Computed values

* RuFeTe4 (P2/m), +2% uniaxial strain along [010]: MACE-MPA-0 (machine-learned potential) energy relative to the unstrained structure 4.254 meV per atom, stress along the uniaxial loading direction (positive for tension) 3.066 GPa
* Hf2TaNbC4 (C2/m), +3% biaxial strain in the (001) plane, other dimensions held: r2SCAN mean distance to the closest neighbouring atom 2.273 Å, shortest bond length from Ta to its first coordination sphere 2.255 Å, longest center-to-vertex distance in the Ta coordination polyhedron 2.302 Å
* MgAl2CGe (P3m1): LDA formation energy from the elements 0.20 eV atom⁻¹
* α-quartz SiO2 (P3221), +1.2% biaxial strain in the (0001) plane: PBEsol (remark: doubtful) hole effective mass (harmonic mean over directions) 3.370 m_0
* rhombohedral copper cadmium manganese chloride Cu2CdMnCl6 (R3, rhombohedral): PBE (remark: doubtful: it includes the strain energy of another functional's geometry) formation energy from the elements -0.83 eV atom⁻¹
* Ge1 Se1 Sn1 Te1, 2D sheet: HSE06@PBE (remark: doubtful) CBM depth below vacuum 3.27 eV
* SnS, sheet: HSE06@PBE calculated band-gap energy 1.79 eV
* tetragonal titanium niobium nitride TiNbN2 (P4/mmm, tetragonal): MACE-MPA-0 (machine-learned potential) V/N 10.3 Å^3/atom
* orthorhombic tungsten molybdenum selenide W3MoSe8 (Pmm2, orthorhombic): rev-vdW-DF2 unit-cell parameter a 3.303 Å, b-axis length 13.07 Å, unit cell dimension c 5.721 Å, theoretical density 8.598 g/cc, mean distance to the closest neighbouring atom 2.544 Å
* alpha-PbO2-type SnO2 (Pbcn, orthorhombic): r2SCAN arithmetic mean of the Voigt and Reuss shear moduli 91.47 GPa, E_VRH 238.1 GPa, Hill-averaged Poisson ratio 0.302, longitudinal sound velocity vl (polycrystalline) 6.768 km s⁻¹, polycrystalline transverse sound velocity 3.607 km s⁻¹ [measured: SnO2 (P42/mnm): shear modulus = 101 GPa (single crystal, Voigt-Reuss-Hill average of ultrasonic elastic constants), Young's modulus = 230 GPa (typical, dense ceramic), Poisson's ratio = 0.291 (polycrystal, 293 K), longitudinal speed of sound = 7.046 km/s (single crystal, Voigt-Reuss-Hill average of ultrasonic elastic constants), transverse speed of sound = 3.809 km/s (single crystal, Voigt-Reuss-Hill average of ultrasonic elastic constants)]
* In2AlP3 (I-4m2): PBE0@PBE calculated smallest valence-to-conduction band gap at the same k-point 2.567 eV
* tetragonal intermetallic MnFePt2 (I-4m2, tetragonal): r2SCAN (remark: not the ground state) total magnetic moment per atom 1.97 μB per atom
* cubic indium oxide In2O (Pn-3m, cubic): PBEsol density of electronic states g(E) within roughly 0.2 eV on either side of the Fermi level 0.513 states/eV per atom, C11 75.46 GPa, C12 47.90 GPa, C44 -8.54 GPa
* trigonal intermetallic PtNiAl3 (P3m1, trigonal), +1% isotropic strain within the (0001) plane: PBE V/N 15.4 Å^3/atom
* monoclinic titanium tin selenide TiSn3Se8 (P2/m, monoclinic), +1.5% isotropic strain within the (100) plane: PBE+D3(BJ) V/N 24.6 Å^3/atom
* rhombohedral copper cadmium zinc oxide CuCdZn4O6 (R3, rhombohedral): LDA theoretical density 6.180 g/cc, mean distance to the closest neighbouring atom 1.961 Å, unit-cell parameter a 5.604 Å, unit cell dimension c 15.81 Å, average distance from the Cu site to its 4 nearest neighbors 1.943 Å